Simulation summary

In experiments on InSb (F-43m), the volume is 33.98 Å³/atom (diffraction). indium(III) antimonide-I was studied in SevenNet-l3i5 (machine-learned potential), where its average volume per atom equals 36.7 A^3/atom.

Mg3Tm (Pm-3m, no. 221) was studied in r²SCAN, where its average volume per atom equals 25.8 A^3/atom.

Experiment gives RbF (Fm-3m) a volume of 22.43 Å³/atom (diffraction). rock-salt rubidium fluoride was studied in SevenNet-l3i5 (machine-learned potential), where its average volume per atom equals 23.7 A^3/atom.

Within SevenNet-0 (machine-learned potential), In3Al3SbP2As3 (P31m) is found to have an average volume per atom of 26.3 A^3/atom.

Within PBE+D3(BJ), Hf3SSe3Te2 (Cm, no. 8) is found to have an average volume per atom of 25.5 A^3/atom.

Within MACE-MPA-0 (machine-learned potential), Sr2TiSnO6 (Fm-3m, no. 225) is found to have an average volume per atom of 13.0 A^3/atom.

Experimentally, CdSe (P63mc) has a volume of 28.05 Å³/atom (diffraction). zinc-blende cadmium(II) selenide (F-43m, no. 216) was studied in r²SCAN, where its average volume per atom equals 28.9 A^3/atom.

GaAl5P6 (Pmm2, no. 25) was studied in PET-OMat-S (machine-learned potential), where its average volume per atom equals 20.9 A^3/atom.

Al3Sn (I4/mmm, no. 139) was studied in PBE, where its average volume per atom equals 19.7 A^3/atom.

GeSnSTe (Amm2, no. 38) was studied in rev-vdW-DF2, where its average volume per atom equals 25.9 A^3/atom.

When MgGeO3 (R-3) is measured, the volume is 9.67 Å³/atom (diffraction). ilmenite-type magnesium metagermanate was studied in r²SCAN, where its average volume per atom equals 9.7 A^3/atom.

Within PET-OMat-S (machine-learned potential), Ni2InBi (Pmn21) is found to have an average volume per atom of 17.7 A^3/atom.

Within MEAM (force field), MnCo (Pm-3m, no. 221) is found to have an average volume per atom of 11.4 A^3/atom.

When MgLa2TiO6 (P21/c) is measured, the volume is 12.10 Å³/atom (diffraction). double perovskite MgLa2TiO6 was studied in PBE, where its average volume per atom equals 12.5 A^3/atom.

Experimentally, Sc2Si2O7 (C2/m) has a volume of 11.47 Å³/atom (diffraction). thortveitite (scandium pyrosilicate) (C2/m, no. 12) was studied in SevenNet-0 (machine-learned potential), where its average volume per atom equals 11.8 A^3/atom.

Experiment gives MoSi2 (I4/mmm) a volume of 13.42 Å³/atom (diffraction). beta-moly disilicide was studied in PBEsol, where its average volume per atom equals 13.2 A^3/atom.

Within PBEsol, Ga3P2As (P3m1, no. 156) is found to have an average volume per atom of 20.9 A^3/atom.

In experiments on InBi (P4/nmm), the volume is 29.88 Å³/atom (diffraction). InBi (P4/nmm) was studied in PBE, where its average volume per atom equals 31.3 A^3/atom.

HfGeZrTiO8 (I-4) was studied in BLYP, where its average volume per atom equals 11.2 A^3/atom.

CrFeSeTe (P3m1, no. 156) was studied in PBEsol, where its average volume per atom equals 17.0 A^3/atom.

Within PBEsol, Ti2CN (R-3m, no. 166) is found to have an average volume per atom of 9.6 A^3/atom.

Within PBEsol, L12 Co3Pt is found to have an average volume per atom of 11.7 A^3/atom.

Sn3PbGe4Si4 (P1, no. 1) was studied in vdW-DF-C09, where its average volume per atom equals 26.4 A^3/atom.

In2SbAs (P-4m2) was studied in PBE+D4, where its average volume per atom equals 31.7 A^3/atom.

RuIr2NiSi8 (Cmmm, no. 65) was studied in PBEsol, where its average volume per atom equals 14.6 A^3/atom.

GeSi2C2Sn (P3m1, no. 156) was studied in PBEsol, where its average volume per atom equals 15.3 A^3/atom.

Co3NiGeSi3 (Pm, no. 6) was studied in LDA, where its average volume per atom equals 11.5 A^3/atom.

IrPtGeSi (Pmn21) was studied in r²SCAN, where its average volume per atom equals 15.3 A^3/atom.

Within PBEsol, Mg2YLu3 (C2, no. 5) is found to have an average volume per atom of 26.7 A^3/atom.

In the lab, SbO2 (C2/c) shows a volume of 12.66 Å³/atom (diffraction). clinocervantite (antimony(III,V) oxide) was studied in r2SCAN+rVV10, where its average volume per atom equals 12.7 A^3/atom.

Experiment gives AlAs (F-43m) a volume of 22.67 Å³/atom (diffraction). Within PET-OMat-S (machine-learned potential), zinc-blende aluminium arsenide (F-43m, no. 216) is found to have an average volume per atom of 23.6 A^3/atom.

Experimentally, PdGe (Pnma) has a volume of 15.75 Å³/atom (diffraction). Within PET-MAD-S 1.6 (machine-learned potential), orthorhombic palladium monogermanide is found to have an average volume per atom of 16.2 A^3/atom.